Simulation summary

We ran DFT-r2SCAN on RuRhAl2 (space group Fm-3m) and found that its DOS within ~0.2 eV of EF is 0.255 states/eV per atom, its average vF is 9.009 10⁵ m/s and its energy difference ΔE with respect to the P2/m phase is -5.65 meV atom⁻¹.
When TaCrN2 (space group P4/mmm) is calculated with optB88-vdW, the formation energy from the elements is -0.89 eV per atom.
We ran DFT-r2SCAN on stannite copper cadmium tin sulfide and found that its calculated band gap is 0.31 eV. In the lab, it shows a band gap of 1.38 eV (tetragonal).
We ran AM05 on AuZn3 (space group P-6m2) and found that its volume per atom is 14.9 A^3/atom. In the lab, AuZn3 (Pm-3n) shows a volume of 15.43 Å³/atom (diffraction).